First-principles data

We ran DFT (r2SCAN) on antiferrodistortive ETO ((001) in-plane biaxial strain of +2.4%) and found that its volume is 12.2 Å³ per atom. As measured, unstrained EuTiO3 (Pm-3m) has a volume of 11.91 Å³/atom (diffraction).

When cubic K₂BiNbO₆ (space group No. 225) is calculated with DFT (r2SCAN), the calculated band gap is 0.59 eV.